Simulation summary

RbKGe2Cl6 (Pc, No. 7), gap: HSE06 by the Bethe-Salpeter equation (on r²SCAN's bands) -> BSE binding energy of the lowest singlet exciton 0.504 eV, energy separation from S1 to the first bright excitonic state 0.000 meV
K2CoMn2S4 (Ibam) by r²SCAN+rVV10 -> volume per atom 21.9 A^3/atom
Lu2OCl (P-3m1, No. 164) by r²SCAN+rVV10 -> largest atomic magnetic moment 0.20 Bohr magnetons, magnetic polarization J 0.00 T, lowest energy among non-FM spin configurations, referenced to FM -3.7 meV per magnetic atom
K2TlGdO4 (R-3m, No. 166) by r2SCAN -> largest atomic magnetic moment 6.86 Bohr magnetons, magnetic polarization J 0.00 T, lowest energy among non-FM spin configurations, referenced to FM -4 meV per magnetic atom
LiLa2FeO6 (P21/c) by PBE -> magnetic moment per atom 0.00 Bohr magnetons per atom
Ni3Fe2GeO8 (R-3m, No. 166), transition: Curie by r²SCAN fit to orders, Monte Carlo -> TC (energy-mapping method) 482 K
parascandolaite (KMgF3) by an optimally tuned hybrid -> calculated band-gap energy 13.31 eV
SnRu2Se2Cl4 (C2/m, No. 12) by r2SCAN -> theoretical density 5.01 g/cm3, cohesive energy per atom 3.48 eV atom⁻¹, electronic density of states at the Fermi level N(EF) 0.229 per eV per atom
HfCu2P2 (P-3m1, No. 164) by r2SCAN -> formation enthalpy -0.71 eV atom⁻¹
CuBe3 (P6_3/mmc, No. 194) by PBE -> volume per atom 8.9 A^3/atom
CaSb2O4 (R-3m, No. 166) by r²SCAN+rVV10 -> theoretical density 4.84 g/cm3, decomposition energy ΔEd (compound minus competing phases) 185 meV per atom, cohesive energy per atom 4.64 eV atom⁻¹
NpB2 (P6/mmm, No. 191) by PBE -> volume per atom 10.9 A^3/atom; vs experimental value: volume 11.49 Å³/atom (diffraction)
Rb2Cr3Te2S2 (Fmm2) by r²SCAN+rVV10 (remark: the magnetic order is undecided) -> magnetic moment per atom 0.00 Bohr magnetons per atom
Cr2Pd4Ge (I4/mmm, No. 139) by PBE -> magnetic moment per atom 0.00 Bohr magnetons per atom
Ti2PbC (P6_3/mmc, No. 194) by r²SCAN+rVV10 -> theoretical density 8.48 g/cm3, decomposition energy ΔEd (compound minus competing phases) -37 meV per atom, cohesive energy per atom 5.87 eV atom⁻¹, electronic density of states at the Fermi level N(EF) 0.50 per eV per atom; vs experimental value: density 8.55 g/cm³ (theoretical density from lattice parameters)
GdCrO4 (I41/amd) by r²SCAN+U -> calculated band-gap energy 0.39 eV